Calculated properties

Calculations on RbSrCaCl$_5$ in Ima2 with r2SCAN+rVV10, harmonic yield a min ω$_{opt}$(Γ) (r2SCAN, < 0 if imaginary) of 54 cm⁻¹, a highest optical phonon frequency at the Gamma point calculated with r2SCAN without LO/TO splitting of 267 cm⁻¹, a lowest phonon frequency at cell-doubling wave vectors from r2SCAN (negative values denote imaginary modes) of 37 cm⁻¹, a largest imaginary phonon frequency (r2SCAN, given as negative, 0 if none) of 0 cm⁻¹, a maximum phonon wavenumber at the r2SCAN level of 281 cm⁻¹ and a mode-averaged phonon frequency ω$_{avg}$ from the r2SCAN meta-GGA of 139 cm⁻¹.
With r2SCAN meta-GGA, we obtain for NaPtAs in P6$_3$/m a magnetic moment of 0.00 Bohr magnetons per atom.
With r2SCAN+U, we obtain for Li3Mn2Ga3O8 in Pm a calculated density of 4.31 g/cc and a decomposition energy (negative if stable) of 43 meV/atom.
Experimentally, Li2AuSb (F-43m) has a volume of 16.71 Å³/atom (diffraction). With HSEsol, we obtain for Li$_2$AuSb in F$\bar{4}$3m a volume per atom of 17.0 Å3/atom.